First-principles data

We ran PBEsol on the (11-20) surface of Ti2GaC [R3m] (4.6 Å film) and found that its density of electronic states g(E) within roughly 0.2 eV on either side of the Fermi level is 0.878 states/eV per atom.

When V_Si (q = 0) (11-fold site) in tantalum ruthenium silicide (Ta2Ru3Si2) [R3m] (28-atom host supercell, chemical potentials taken from the elemental phases) is calculated with PBEsol, the defect formation energy is 5.13 eV.

When ordered La2Hf0.5Zr0.5RuAs2O2 [I-42m] is calculated with optB88-vdW, the calculated bandgap energy is 0.00 eV.

We ran optPBE-vdW on ordered MoAs0.25P0.75 [Pm] and found that its heat of formation is -0.43 eV per atom.

When Cu_Zn (site 2 of 2) in Zr-Ni-Zn compound Zr4NiZn3 [P4/mmm] (1 out of 12) is calculated with PBEsol, the substitutional energy is 0.32 eV.

When a two-dimensional (2D) nanosheet of zirconium sulfide (ZrS2) [R-3m] (2 ML) is calculated with LDA, the E_vac − E_VBM is 6.51 eV. In experiments on ZrS2 (P-3m1), the ionisation energy is 6.9 eV (single crystal, (001) face, photoemission threshold).

We ran vdW-DF-cx on a neutral Si vacancy (site 2 of 2) in SnGe3Si [Cm] (30-atom cell, from the pure elements) (remark: doubtful: it includes the strain energy of another functional's geometry) and found that its defect formation energy is 2.01 eV.

When the Ca-Pt-Ga-Sn compound CaPt2GaSn [P4/nmm] is calculated with r²SCAN, the heat of formation is -0.85 eV per atom.